cristobalite-type germanium(IV) oxide [P4₁2₁2], uniaxial strain ∥ [110]: -2.4%, transverse dimensions constant
functional: GGA-PBEsol
calculated lowest direct band-gap energy E_dir: 3.377 eV
lab value: unstrained GeO2 (rutile, P42/mnm): band gap 4.68 eV

Au₃Cu₃P₂S₈ [P1]
functional: r2SCAN meta-GGA
calculated lowest direct band-gap energy E_dir: 1.722 eV

C10F8 [P21/c], at 1 GPa
functional: DSH
calculated lowest direct band-gap energy E_dir: 5.802 eV

Ga₂TeSe [P3̄m1]
functional: GW (G0W0 from r²SCAN)
calculated lowest direct band-gap energy E_dir: 1.591 eV
lab value: GaTe0.5Se0.5 (alloy, monoclinic, C2/m): band gap 1.8 eV (nanostructure, photoluminescence)

Cs2La2TeSe3 [P3m1], +2% biaxial strain in the (11-20) plane
functional: r2SCAN meta-GGA
calculated lowest direct band-gap energy E_dir: 2.342 eV

Cd₂ZnSSe₂ [Cmc2₁], -1.2% [100] uniaxial strain
functional: HSE06 hybrid DFT
calculated lowest direct band-gap energy E_dir: 1.958 eV
strain energy: 0.774 meV per atom
uniaxial stress σ (positive in tension): -0.710 GPa

Al₂PAs [R3m], biaxial ε_∥ = -1.6%, (101̄0) plane
functional: GW (G0W0 from r²SCAN)
calculated lowest direct band-gap energy E_dir: 3.042 eV

BaCaTi₂O₆ [Pmm2], at the lattice parameters of BaSrTi₂O₆
functional: mBJ
calculated lowest direct band-gap energy E_dir: 3.418 eV

Cu₄In₂Al₂S₆TeSe [P1]
functional: GGA-PBEsol
calculated lowest direct band-gap energy E_dir: 0.566 eV

C₁₀H₈I₂F₂N₂Pt [P1̄], P = 0.5 GPa
functional: DD-RSH-CAM
calculated lowest direct band-gap energy E_dir: 4.532 eV

Ag₂TiWO₆ [R3], at the lattice parameters of Ag₂HfWO₆
functional: r2SCAN meta-GGA
calculated lowest direct band-gap energy E_dir: 2.480 eV

BaMgSeSO₈ [R3], P = 2.5 GPa
functional: r2SCAN meta-GGA
calculated lowest direct band-gap energy E_dir: 5.077 eV